First-principles data

| Crystal | Space group | System | Functional | Remark | Result | experiment |
|---|---|---|---|---|---|---|
| La2Mg3Ge3 | #194 | - | r²SCAN | - | theoretical density 4.67 g/cm³; formation energy with respect to competing phases 23 meV per atom; cohesive energy of the solid 3.76 eV atom⁻¹; DOS at the Fermi level 0.05 per eV per atom | - |
| Ga2IrO6 | #149 | - | r²SCAN | - | formation energy with respect to competing phases 124 meV per atom | - |
| Bi3RhZrIr3O14 | #166 | - | r²SCAN | - | theoretical density 10.09 g/cm³; cohesive energy of the solid 5.01 eV atom⁻¹; DOS at the Fermi level 0.363 per eV per atom | - |
| HfFeP | #189 | - | r²SCAN | - | compression modulus 185 GPa | - |
| MgNiCoO4 | #74 | - | r²SCAN+U | - | theoretical density 4.88 g/cm³; formation energy with respect to competing phases 42 meV per atom | - |
| AuCrSnTe5 | #10 | - | r²SCAN+rVV10 | - | maximum on-site magnetic moment 3.17 Bohr magnetons; volume magnetization μ0M 0.00 T; modulus of the electron spin polarization P(EF) 0.00 %; lowest energy among non-FM spin configurations, referenced to FM -44 meV per magnetic atom | - |
| Ba3Sc2Cr2Si2O5 | #139 | double counting: following, bands: r2scan, kelvin: 600 | r²SCAN+DMFT at 600 K | - | relative DMFT spectral weight of the magnetic ions at the poorer gap edge (taken as 0 for no gap or a gap set by a wide band) 0.00 % | - |
| CdAlSbSe | Cc | (221) surface | r²SCAN+rVV10 | - | surface energy 0.60 J/m^2 | - |
| Ti4O | #64 | - | GGA-PBEsol | - | magnetic moment 0.00 Bohr magnetons per atom | - |
| BaC2 | #136 | - | diffusion Monte Carlo on cohesion (with LDA's fixed nodes) | - | DMC cohesive energy 5.78 eV atom⁻¹ | - |
| Mn2RhH4Br | #115 | - | HSE | - | calculated Eg (direct) 1.20 eV | - |
| Ca2NiH6 | #139 | - | r²SCAN | - | theoretical density 2.93 g/cm³; formation energy with respect to competing phases -25 meV per atom; cohesive energy of the solid 3.09 eV atom⁻¹; DOS at the Fermi level 0.00 per eV per atom | - |
| Si(BF4)2F2 | #119 | - | r²SCAN | - | magnetic moment 0.00 Bohr magnetons per atom | - |
| BaAg2MnO6 | P-1 | - | r²SCAN | - | theoretical density 5.71 g/cm³; formation energy with respect to competing phases 178 meV per atom; cohesive energy of the solid 4.01 eV atom⁻¹ | - |
| LiCu2O2 | #62 | - | r²SCAN+U | - | formation energy from the elements -1.17 eV atom⁻¹ | formation enthalpy -555.8 kJ/mol, or -1.152 eV/atom (powder, 298 K, HCl solution calorimetry at room temperature) |
| ZnFeScO4 | P4122 | - | r²SCAN+U | - | atomic volume 11.3 Å³/atom | - |
| B19 WIr | #51 | - | a learned potential, quasi-harmonic to first order, on a structure that the potential relaxed and DFT didn't | - | thermal expansion coefficient along the c axis at room temperature from a machine-learned potential 5.6 ppm/K | - |
| Sc2IrO5 | P-1 | - | r²SCAN | - | theoretical density 6.36 g/cm³; formation energy with respect to competing phases 172 meV per atom; cohesive energy of the solid 6.27 eV atom⁻¹; DOS at the Fermi level 0.07 per eV per atom | - |
| La12TiCo6 | #8 | - | r²SCAN | the magnetic order is undecided | maximum on-site magnetic moment 2.38 Bohr magnetons; volume magnetization μ0M 0.00 T; modulus of the electron spin polarization P(EF) 0.00 % | - |
| CoFe3In3HfO12 | P63mc | - | r²SCAN+U | - | formation energy from the elements -2.04 eV atom⁻¹ | - |
| Ni9Sn | #65 | u: 4.0, double counting: fixed, bands: pbesol, kelvin: 600 | PBEsol+DMFT at 600 K with U = 4 eV and a fixed double counting | - | relative DMFT spectral weight of the magnetic ions at the poorer gap edge (taken as 0 for no gap or a gap set by a wide band) 0.00 % | - |
| Pb2RhOsO6 | #12 | - | r²SCAN | - | atomic volume 12.5 Å³/atom | - |
| Sc2WO6 | P-31m | - | r²SCAN | - | magnetic moment 0.00 Bohr magnetons per atom | - |
| CuV3O8 | P-1 | - | HSE | - | calculated Eg (direct) 2.59 eV | - |